Simulation summary

| compound | symmetry | system | theory | remark | result | expt. |
|---|---|---|---|---|---|---|
| Ga2 In2 Se1 Te3 | No. 42 | - | WC | - | calculated VBM–CBM gap 0.19 eV | - |
| L12 Pt3Fe | - | - | EAM (force field) | not the ground state | mean atomic volume 13.9 Å³/atom | volume 14.42 Å³/atom (diffraction) |
| fluorite MgF2 | - | -1% [110] uniaxial strain | PET-OMAD-S (machine-learned potential) | - | wavenumber of the lowest-lying optical phonon at the Brillouin zone centre (negative if imaginary) 239.4 1/cm | - |
| WMo3Te8 | Pmm2 | +1.6% biaxial strain in the (010) plane, other dimensions held | TASK | - | calculated VBM–CBM gap 0.88 eV | - |
| Cu7 Pd1 | No. 25 | - | PET-OMAD-S (machine-learned potential) | - | G_Hill 52.09 GPa; Hill Young's modulus E_H 140.9 GPa | - |
| Hf1 O8 Ti3 | No. 8 | -3.6% equibiaxial strain in (001) | GFN1-xTB (tight binding) | - | strain-induced change in total energy 25.52 meV/atom; average in-plane normal stress (+ tensile, − compressive) -10.55 GPa | - |
| Lu1 N1 O2 Zr1 | No. 51 | - | DFT (PBE) | - | directionally averaged hole effective mass (harmonic mean) 0.517 m_0 | - |
| Sn2SSe | P4/nmm | - | DFT (PBEsol) | - | theoretical density 5.782 g/cm3; mean nearest-neighbour (NN) spacing 2.872 angstrom; lattice parameter along the a axis 4.138 angstrom; c 11.69 angstrom; mean bond length between the Sn site and its 6 nearest neighbours 2.925 angstrom | - |
| Bi1 Sb1 | No. 216 | - | DFT (PBE) | - | DOS near E_F (about ±0.2 eV) 0.510 states/eV per atom; average Fermi velocity 5.608 10⁵ m/s | - |
| antifluorite Mg2Sn | No. 225 | - | DFT (PBEsol) | - | VRH Poisson's ratio 0.231; longitudinal sound velocity v_l (polycrystalline) 4.768 km/s; v_t (polycrystal) 2.820 km/s; θ_D from the mean sound velocity 315.8 K | Debye temperature 240 K (300 K) |
| Al1 As7 Ga7 P1 | No. 8 | - | DFT (PBE) | - | mean bond length between the Al site and its 4 nearest neighbours 2.476 angstrom | - |
| La2RuAlO6 | P4/mmm | at 3 GPa | CHGNet 0.3.0 (machine-learned potential) | - | mean atomic volume 11.7 Å³/atom | - |
| HfTiC2 | Pmmn | - | DFT (PBEsol) | - | DOS(E_F) 0.146 states/eV per atom | - |
| rock-salt NaBr | No. 225 | - | AM05 | - | mean atomic volume 27.0 Å³/atom | volume 26.65 Å³/atom (305 K, diffraction) |
| Mg2 Ni1 | No. 12 | under 20 GPa | MACE-MPA-0 (machine-learned potential) | - | mean atomic volume 15.3 Å³/atom | Mg2 Ni1 (P6222) at ambient pressure: volume 17.17 Å³/atom (diffraction) |
| F3 Li1 V1 | No. 148 | +0.5% equibiaxial strain in (0001) | DFT (PBEsol) | doubtful | average electron effective mass 4.53 m_0 | - |
| cubic perovskite SrNbO3 | Pm-3m | - | DFT (PBEsol) | doubtful | DOS near E_F (about ±0.2 eV) 0.235 states/eV per atom | - |
| Ge1 N4 Si1 Zn2 | No. 4 | +3% biaxial (001) strain at constant perpendicular cell length | DFT (PBEsol) | - | mean nearest-neighbour (NN) spacing 1.870 angstrom; minimum first-shell distance around Ge 1.868 angstrom; longest Ge–X distance (X = first-shell neighbor) 1.900 angstrom | - |
| Al1 Au1 F12 Pt2 | No. 2 | - | PET-MAD-S 1.6 (machine-learned potential) | - | mean atomic volume 12.9 Å³/atom | - |
| CdZnSe2 | P3m1 | -3% uniaxial strain along [1-100], other dimensions held | HSE06@PBE | - | calculated VBM–CBM gap 1.62 eV | unstrained CdZnSe2 (alloy, F-43m): band gap 2.1 eV (experimental value quoted from Adachi's 2009 compilation) |
| Ag2 Al1 Ga1 O4 | No. 10 | under 7.5 GPa | DFT (PBE) | doubtful | directionally averaged hole effective mass (harmonic mean) 0.709 m_0 | - |
| Cd1 Li2 Pb1 | No. 225 | in the unit cell of Li2MgPb | MACE-MPA-0 (machine-learned potential) | without LO-TO splitting | highest Γ-point phonon frequency 266 1/cm | - |
| Mo1 Re1 Se4 | - | two-dimensional (2D) nanosheet, ε_biax = -0.5% in plane | DFT-LDA | - | mean nearest-neighbour (NN) spacing 2.483 angstrom; thickness excluding van der Waals radii 3.583 angstrom; minimum first-shell distance around Se 2.465 angstrom; longest Se–X distance (X = first-shell neighbor) 2.552 angstrom | - |
| Al1 In1 P1 Sb1 | No. 115 | -2% [100] uniaxial strain | B3PW91 | - | calculated min. direct gap 1.141 eV | - |
| C6 Si3 Ta2 V1 | No. 156 | - | r²SCAN+D3(BJ)+SOC | - | DOS near E_F (about ±0.4 eV) 0.354 states/eV per atom | - |
| C2 Si1 Sn1 | No. 156 | - | HSE06@PBE | - | calculated VBM–CBM gap 1.85 eV | - |
| As3 Bi1 Ga1 In3 | No. 38 | - | DFT (PBEsol) | - | mean atomic volume 29.1 Å³/atom | - |
| SnPbGe2Se4 | Pm | +2.25% biaxial strain in the (001) plane | rVV10 | - | mean atomic volume 28.3 Å³/atom | - |
| Cd1 Fe2 O4 | No. 141 | +2% equibiaxial strain in (001) | MACE-MPA-0 (machine-learned potential) | - | mean atomic volume 12.6 Å³/atom | - |
| cubic Laves phase ThIr2 | - | - | SevenNet-0 (machine-learned potential) | - | G_Hill 27.67 GPa; Hill Young's modulus E_H 79.42 GPa; elastic stiffness c11 223.2 GPa; elastic stiffness c12 195.4 GPa; elastic stiffness c44 43.77 GPa; VRH Poisson's ratio 0.435 | - |
| Pb2OF2 | C2/m | - | rev-vdW-DF2 | - | formation enthalpy -1.93 eV atom⁻¹ | - |
| Br1 F1 K1 Rb1 | No. 47 | - | DFT (PBEsol) | - | mean atomic volume 26.5 Å³/atom | - |